Computed values

| compound | symmetry | functional | computed energy band gap [eV] | experimental value |
|---|---|---|---|---|
| Al5NaGe | P4/nmm, no. 129 | PBEsol | 0.00 | - |
| I-copper(I) tetrathiomolybdate | - | HSE06 | 1.89 | - |
| Ag2BaSiS4 | I-42m, no. 121 | r²SCAN+rVV10 | 1.37 | band gap 2.32 eV (powder, diffuse reflectance) |
| zinc-blende cadmium telluride | F-43m, no. 216 | HSE06 | 1.51 | band gap 1.45 eV (298 K) |